First-principles data

Within vdW-DF3-opt2, AlInNa<sub>2</sub>Se<sub>4</sub> (#82) is found to have a calculated bandgap of 1.8 eV.
Pt<sub>2</sub>NbSe<sub>5</sub>Te (#156) was studied in r2SCAN+rVV10, where its average volume per atom equals 23 A^3/atom.
Experiment gives unstrained PbS (Fm-3m) a volume of 26.06 Å³/atom (250 K, diffraction). Within rev-vdW-DF2, PbS (#186) (ε<sub>biax</sub> = -2% in the (0001) plane) is found to have an average volume per atom of 29 A^3/atom.
UCs<sub>2</sub>O<sub>4</sub> (#139) (ε<sub>biax</sub> = +0.75% in the (001) plane) was studied in r2SCAN+D3(BJ), where its lowest Γ-point phonon frequency excluding acoustic modes (imaginary reported as negative) equals 68.18 cm-1, its mean clamped-ion dielectric constant equals 3.827, its zero-frequency electronic refractive index (directional average) equals 1.956 and its n<sub>e</sub> − n<sub>o</sub> equals -0.204.
Within DFT-HSE06, Au<sub>3</sub>Co<sub>3</sub>Mn<sub>2</sub> (#47) (remark: doubtful: it relaxed to a cell whose proportions differ from the given one's by over 8%) is found to have a formation energy from the elements of -0.3 eV/atom.
Within rSCAN, AlCdRh<sub>4</sub>Sc<sub>2</sub> (#123) (remark: doubtful: it includes the strain energy of another functional's geometry) is found to have a formation energy from the elements of -0.9 eV/atom.
Within PET-OMAD-S (machine-learned potential), AlSnIr<sub>2</sub>Zr<sub>2</sub> (#187) is found to have a Voigt–Reuss–Hill shear modulus of 37.49 GPa, a VRH-averaged elastic modulus E of 104.4 GPa, a single-crystal elastic constant C11 of 270.7 GPa, a single-crystal elastic constant C12 of 171.8 GPa, a single-crystal elastic constant C13 of 122.8 GPa and a single-crystal elastic constant C33 of 165.4 GPa.
Au<sub>2</sub>PdTa<sub>3</sub> (#123) was studied in DFT-PBEsol (remark: without LO-TO splitting), where its ω<sub>max</sub>(Γ) equals 180 cm-1.